| formula | symmetry | case | method | computed direct band gap [eV] | observed |
|---|---|---|---|---|---|
| orthorhombic SiSe₂ | No. 72 | - | LDA (VWN) | 1.791 | - |
| ordered Cd₀.₅Zn₀.₅O | No. 160 | - | HSE06 | 1.416 | - |
| AlB₃N₃P | No. 25 | - | GW (G0W0 from PBEsol) | 2.454 | - |
| cubic TiBaO₃ | No. 221 | +1.5% biaxial strain in (110), no Poisson relaxation | PBEsol | 1.750 | unstrained TiBaO3 (Pm-3m): band gap = 3.41 eV (thermal gap from high-temperature equilibrium conductivity (above 600 C), conductivity minimum vs PO2) |
| paraelectric NbLiO₃ | No. 167 | - | r2SCAN | 3.082 | NbLiO3 (R3c): smallest direct gap = 4.0 eV (single crystal, 298 K, direct transition) |
| Sn₂GeSiO₈ | No. 5 | - | PBE0@PBE | 5.215 | - |
| ordered In₀.₄Ga₀.₆N | No. 160 | - | LDA | 0.214 | In0.4Ga0.6N (alloy, P63mc): band gap = 2.05 eV (film, optical transmission) |
| ZnMg₂O₃ | No. 164 | - | LDA | 3.433 | - |